Formula; Symmetry; System; measured; Theory; Calculated E_gap [eV]
Ge4Si; C2/m; (001) surface, 11.0 Å film, hydrogen-capped; bulk Ge0.8Si0.2 (diamond, random alloy, Fd-3m): band gap = 0.85 eV (300 K); HSE06@PBE; 1.83
ScInAlN3; P3m1; -; -; LDA; 1.56